First-principles data

* tetragonal CoSn2 (I4/mcm, no. 140), +2.4% uniaxial strain along [100]: GGA-PBEsol (remark: without LO-TO splitting) highest optical phonon frequency at Γ 227 cm^-1
* L12 CrPt3 (Pm-3m): WC atomic volume 14.5 Å^3/atom; vs experimental value: volume 14.52 Å³/atom (diffraction)
* tetragonal LaYO2H2 (P-4m2, no. 115): LDA atomic volume 13.0 Å^3/atom
* Sn3Pt2S8Se2 (P3m1): HSE06+D3(BJ) bulk modulus K 50 GPa
* L12 FePd3, at 2.5 GPa: HSE atomic volume 14.3 Å^3/atom
* hexagonal La2Ni2GeP (P-6m2, no. 187): HSE heat of formation -1.03 eV atom⁻¹
* tetragonal Ba2ZnTe2F2 (P-4m2, no. 115), +3.38% shear strain between [001] and [100]: GGA-PBEsol (remark: without LO-TO splitting) highest optical phonon frequency at Γ 256 cm^-1
* RhPdZnAl (P4mm), at 6 GPa: HSE calculated VBM–CBM gap 0.00 eV